* As2 Ba1 Mg1 Sr1 (Cmc2₁): GLLB-SC hole mass (harmonic mean over directions) 0.654 m_e
* Mn2 O6 Zr1 (P3̄1m), at 10 GPa: r2SCAN+rVV10 (remark: not the ground state) net moment 0.67 μB per atom
* In1 Ru2 Zr1 (Cmmm): N12 density of states within about 0.4 eV of the Fermi level 0.711 states/eV per atom
* Au1 In4 Pd2 (C2/m), +1.5% shear strain between [010] and [001]: PBEsol (remark: doubtful: the k-mesh, or the interpolation on it, may be too coarse; without LO-TO splitting) top optical phonon 168 cm⁻¹
* GaAl6P7 (I-4m2): r²SCAN lowest optical phonon at the zone centre (negative if imaginary) 75.46 cm⁻¹, mean lattice thermal conductivity at 300 K 51.20 W/(m K), lattice thermal conductivity across the c axis at 300 K 62.55 W/(m K), mean lattice thermal conductivity at 300 K with a single isotope of each element 51.77 W/(m K)
* Al6 In1 N7 (R3m), +1% uniaxial strain along [0001]: PBEsol (remark: doubtful) static permittivity 9.4
* H4 Li1 Na3 S4 (P1): PBEsol lowest optical phonon at the zone centre (negative if imaginary) 64.45 cm⁻¹, mean electronic relative permittivity 2.812, long-wavelength refractive index (mean over directions) 1.677
* BaClBr (Pnma): rev-vdW-DF2 volume 33.4 Å³ per atom
* Li5Ag (P-62m): HSE06 density of states within about 0.2 eV of the Fermi level 0.346 states/eV per atom, shear modulus (Hill average) 6.62 GPa, Young's modulus (Hill average) 17.89 GPa, elastic constant C11 28.89 GPa, elastic constant C12 19.43 GPa, elastic constant C13 10.60 GPa
* Ba2 H6 Zn1 (P3̄m1), +2.4% biaxial strain in the (0001) plane: PBEsol energy relative to the unstrained cell 5.093 meV/atom, mean in-plane stress, positive in tension 2.569 GPa
* Nb7 Ta1 (P4/mmm), on the lattice of TaW7: r²SCAN mean distance to the nearest neighbour 2.754 Å, mean distance from the Nb site to its 8 nearest neighbours 2.755 Å
* Si2 Ta1 Zr1 (Pmc2₁): HSE06 volume 16.2 Å³ per atom
* P1 Pd1 Sr1 (P6̄m2): PBEsol density of states within about 0.2 eV of the Fermi level 0.424 states/eV per atom, mean Fermi velocity 6.419 10⁵ m/s, shear modulus (Hill average) 36.74 GPa, Young's modulus (Hill average) 96.00 GPa, elastic constant C11 163.6 GPa, elastic constant C12 90.47 GPa
* LiAlSe₂ (lithium aluminum selenide) (I4̄2d): r²SCAN (remark: without LO-TO splitting) top optical phonon 383 cm⁻¹
* Cu1 V5 (Cmmm): PBEsol volume 12.7 Å³ per atom
* Au1 Ni1 Y1 Zn1 (R3m), +2.25% biaxial strain in the (0001) plane: LDA lowest optical phonon at the zone centre (negative if imaginary) 95.84 cm⁻¹
* RbMg4P2As (P4/mmm), +1.2% uniaxial strain along [100]: HSE06 lowest optical phonon at the zone centre (negative if imaginary) 25.38 cm⁻¹
* Cs1 H2 I4 K1 (I422): r2SCAN+SOC hole mass (harmonic mean over directions) 0.772 m_e
* Bi1 O1 Se1 (I4/mmm), +1% uniaxial strain along [001]: PET-OMat-S (machine-learned potential) energy relative to the unstrained cell 0.596 meV/atom, uniaxial stress, positive in tension 0.889 GPa
* Si2 Ti1 V2 Zr1 (I4mm): r²SCAN calculated band gap 0.00 eV
* calcium ferrite-type strontium indate, +1.6% biaxial strain in the (001) plane: PBEsol static permittivity 15.9 [expt.: unstrained SrIn2O4 (Pnma): static permittivity 11.2 (polycrystal, infrared reflectivity)]
* BiSbO₄ (bismuth antimonate) (I4₁/a): PBEsol hole mass (harmonic mean over directions) 1.477 m_e
* MgHg7SSe7 (P3m1): PET-MAD-S 1.6 (machine-learned potential) shear modulus (Hill average) 14.83 GPa, Young's modulus (Hill average) 40.29 GPa, elastic constant C11 67.40 GPa, elastic constant C12 40.37 GPa, elastic constant C13 32.93 GPa, elastic constant C33 80.07 GPa
* Sr2IrGa (R3m): PBEsol (remark: doubtful) mean Fermi velocity 3.628 10⁵ m/s